According to DFT (PBEsol), Hf2ZrTiO8 (P-42m) (-2.4% biaxial strain in the (001) plane) has an atomic volume of 10.3 Å³/atom.
According to DFT (PBE), rhombohedral CdZn4S5 (R3m, #160) (-2.4% biaxial strain parallel to (10-10)) has an atomic volume of 20.5 Å³/atom.
According to PET-OMAD-S+D3(BJ) (machine-learned potential), trigonal Zn3STe2 (P3m1, #156) has an atomic volume of 24.1 Å³/atom.
According to SevenNet-l3i5 (machine-learned potential), orthorhombic Cs2NbPAs (Immm, #71) (remark: doubtful: it relaxed to a cell whose proportions differ from the given one's by over 8%) has an atomic volume of 43.6 Å³/atom.
At the DFT (r2SCAN) level, Sc2BN3 (P63mc) shows an atomic volume of 11.9 Å³/atom.
At the rigid-ion Morse (force field) level, rhombohedral ferric oxide (R-3c, #167) shows an atomic volume of 9.5 Å³/atom. As measured, Fe2O3 (C2/c) has a volume of 10.07 Å³/atom (293 K, diffraction).
At the MACE-MPA-0 (machine-learned potential) level, monoclinic Ta3VO10 (Pm, #6) (at 10 GPa) shows an atomic volume of 13.1 Å³/atom.
At the revPBE level, tetragonal indium monotelluride shows an atomic volume of 35.9 Å³/atom. When InTe (Fm-3m) is measured, the volume is 29.22 Å³/atom (diffraction).
According to DFT (PBE), cubic MnCo2Ge (Fm-3m, #225) has an atomic volume of 11.8 Å³/atom.
At the PET-OMat-S (machine-learned potential) level, CuPt-ordered InGaAs2 (R3m) (+4.5% biaxial strain in the (0001) plane) shows an atomic volume of 28.6 Å³/atom.
At the PET-MAD-S 1.6 (machine-learned potential) level, orthorhombic Ge2N2O (Imm2, #44) (uniaxially strained by +1.5% along [010]) shows an atomic volume of 13.9 Å³/atom. As measured, unstrained Ge2N2O (Cmc21) has a volume of 13.68 Å³/atom (diffraction).
According to DFT (r2SCAN), orthorhombic Sr3ZrHfTiO9 (Amm2, #38) has an atomic volume of 13.4 Å³/atom.
At the DFT (PBE) level, orthorhombic InZn3 (Pmm2, #25) shows an atomic volume of 19.0 Å³/atom.
At the CHGNet 0.3.0 (machine-learned potential) level, PbTi2SnO6 (P4/mmm) (at 1.5 GPa) shows an atomic volume of 12.3 Å³/atom.
At the PBE+D4 level, trigonal InGa3S4 (P3m1, #156) shows an atomic volume of 22.3 Å³/atom.
According to DFT (PBE), hexagonal HfMoN2 (P-6, #174) has an atomic volume of 11.7 Å³/atom.
At the DFT (PBEsol) level, zinc-blende ZnS (F-43m) shows an atomic volume of 19.2 Å³/atom. Experiment gives it a volume of 19.84 Å³/atom (diffraction).
At the DFT (PBEsol) level, monoclinic lithium niobate (C2/m, #12) (+0.5% biaxial strain parallel to (001)) shows an atomic volume of 12.0 Å³/atom. In experiments on unstrained LiNbO3 (R3c), the volume is 10.62 Å³/atom (diffraction).
According to DFT-LDA, B2 FeCo (Pm-3m) has an atomic volume of 10.6 Å³/atom. In the lab, it shows a volume of 11.66 Å³/atom (diffraction).
According to DFT (PBEsol), tetragonal Zr3TiO8 (I-42m, #121) has an atomic volume of 10.9 Å³/atom.
According to SevenNet-0 (machine-learned potential), rhombohedral CdCrSe2 (R3m, #160) (uniaxially strained by +1% along [11-20]) has an atomic volume of 27.2 Å³/atom.
According to PET-OMAD-S (machine-learned potential), TaTi2C2N (P-3m1) has an atomic volume of 10.1 Å³/atom.
According to DFT-LDA, AgAl (P63/mmc) has an atomic volume of 15.8 Å³/atom. Experiment gives AgAl (R-3m) a volume of 17.18 Å³/atom (diffraction).
According to DFT (PBE), trigonal AlBNP (P3m1, #156) (-3% biaxial strain parallel to (0001)) has an atomic volume of 11.0 Å³/atom.